First-principles data

Crystal; Symmetry; Case; measured; Functional; Result
Mo3VS4Se4; P3m1; -; -; PBE+D3(BJ); "density 5.919 g/cm³; mean distance to the nearest neighbour 2.430 Å; lattice constant a 3.211 Å; lattice constant c 24.59 Å; mean distance from the V site to its 6 nearest neighbours 2.413 Å"
HfTaC₂; P6₃mc; -; Ta0.5Hf0.5C (alloy, rock salt, Fm-3m): density = 13.6 g/cm³ (X-ray diffraction); PBE; "density 10.84 g/cm³; mean distance to the nearest neighbour 2.068 Å; lattice constant a 3.644 Å; lattice constant c 10.22 Å; mean distance from the Hf site to its 4 nearest neighbours 2.201 Å"
antifluorite K2Se; Fm-3m; +1.5% biaxial strain in the (001) plane; unstrained K2Se (Fm-3m): density = 2.29 g/cm³; PBEsol; "density 2.315 g/cm³; mean distance to the nearest neighbour 3.321 Å; shortest distance from Se to its first shell of neighbours 3.321 Å; longest distance from Se to its first shell of neighbours 3.321 Å; strain normal to the (001) plane -1.017 %"
ordered Mg₀.₅Cd₀.₅Ag; Fm-3m; -; a = 6.639 Å (diffraction); PBEsol; "density 8.194 g/cm³; mean distance to the nearest neighbour 2.852 Å; lattice constant a 6.586 Å; mean distance from the Mg site to its 8 nearest neighbours 2.852 Å"